crystal, symmetry, case, method, result, lab value
rock-salt LiCl, Fm-3m, at 5 GPa, DFT-PBEsol, cell volume per atom 14.5 Å3/atom, LiCl (Fm-3m) at ambient pressure: volume 17.00 Å³/atom (diffraction)
VLuS4, "I41/amd, no. 141", -, DFT-PBE, directional harmonic mean hole mass ⟨1/m_h*⟩⁻¹ 1.154 mₑ, -
AlB2-type TiB2, P6/mmm, -, PET-OMAD-S (machine-learned potential), compression modulus 242 GPa, "bulk modulus 240 GPa (hexagonal, from single-crystal elastic constants)"
Li3In2, R-3m, -, DFT-PBEsol, product of resistivity and electron mean free path along the c direction 21.20 10⁻¹⁶ Ω m², -